Simulation summary

formula	symmetry	case	functional	remark	highest-frequency Γ mode without LO–TO splitting [cm-1]	expt.
BaTiO3	#38	-	r²SCAN+D3(BJ)-ATM	without LO-TO splitting	539	highest zone-centre phonon = 532 cm⁻¹ (Raman scattering)
hcp Ru	#194	(0001)-plane biaxial strain: +1.6%	DFT-PBEsol	without LO-TO splitting	268	-
ordered MgS0.5Se0.25Te0.25	#156	-	DFT-PBEsol	without LO-TO splitting	357	-
Fe5CoNi	R3m	-	MEAM (force field)	without LO-TO splitting	290	-